Simulation summary

A15 V3Co | SevenNet-0 (machine-learned potential) | volume 12.5 Å³/atom
L12 Pt3Zn | GGA-PBE | volume 15.2 Å³/atom [observed: volume 14.75 Å³/atom (diffraction)]
WSTe (P-6m2), +2.4% uniaxial strain along [11-20] | PBE+D3(BJ) | volume 20.8 Å³/atom
2H-SiC (P6_3mc), -0.75% biaxial strain in the (10-10) plane | GGA-PBEsol | c-axis lattice parameter 5.013 Å | crystallographic density D_x 3.255 g cm⁻³ | nearest-neighbor distance averaged over all atoms 1.876 Å | smallest first-neighbour distance of silicon 1.876 Å | maximum first-shell bond length around silicon 1.887 Å | relative change in the (10-10) interplanar spacing 0.255 % [observed: unstrained SiC (2H wurtzite, P63mc): a = 3.079, c = 5.053 Å (single crystal, X-ray diffraction), density 3.2 g/cm³ (single crystal, X-ray density, X-ray diffraction)]
HfNiPb (F-43m) | GGA-PBE | ΔH_f -0.30 eV per atom
V3MoCu2O8 (C2/m) | PBE+U | calculated gap between occupied and unoccupied bands at the sampled k-points (may overestimate the band gap, reported as 0 below 0.1 eV) 0.00 eV
WMo5C6 (Amm2) | PBE+SOC | electronic density of states near the Fermi level (within about 0.4 eV) 0.217 states/eV per atom
ordered Sn0.25Si0.75O2 (Pmmm) | GGA-PBEsol | harmonic mean of the directional hole effective masses 1.357 m_e
ordered Sr0.5Ca0.5ZrO3 (P4/mmm) | rigid-ion Morse (force field) (remark: without LO-TO splitting) | highest optical phonon frequency at Γ 950 cm⁻¹
BaSnO2Te (P4/mmm) | MACE-MPA-0 (machine-learned potential) | wavenumber of the lowest-lying optical phonon at the Brillouin zone centre (negative if imaginary) -111.6 cm⁻¹
Ta2CuAl5 (P4/mmm), on the lattice of Mo2CuAl5 | GGA-PBE | electronic density of states near the Fermi level (within about 0.2 eV) 0.542 states/eV per atom
wurtzite AlN (P63mc) | PET-OMat-S (machine-learned potential) | volume 10.6 Å³/atom [observed: volume 10.43 Å³/atom (diffraction)]
Al2NP (R3m), -0.8% uniaxial strain along [1-100] | r2SCAN+D3(BJ)-ATM | volume 14.8 Å³/atom
AuCuSn8 (C222), +2% uniaxial strain along [100] | optB88-vdW | volume 27.3 Å³/atom
PbHgSeTe (R3m) | r²SCAN (remark: doubtful: the average over energy may be far from the value at the Fermi level itself, and can even change the other way) | electronic density of states near the Fermi level (within about 0.2 eV) 0.109 states/eV per atom
K2TaNbO6 (P4mm) | PET-OMat-S (machine-learned potential) | volume 13.4 Å³/atom